Computed values

In2Ga2PSb3 [No. 38] / PBEsol / lattice constant a 4.356 Å / lattice constant b 8.667 Å / lattice constant c 12.36 Å / density 5.447 g/cm³ / mean distance to the nearest neighbour 2.583 Å / shortest distance from In to its first shell of neighbours 2.635 Å
zinc blende BN / mBJ / calculated smallest direct gap 10.26 eV; vs experimental value: BN (hexagonal (h-BN), P63/mmc): smallest direct gap = 6.4 eV (film, 300 K, photocurrent spectroscopy)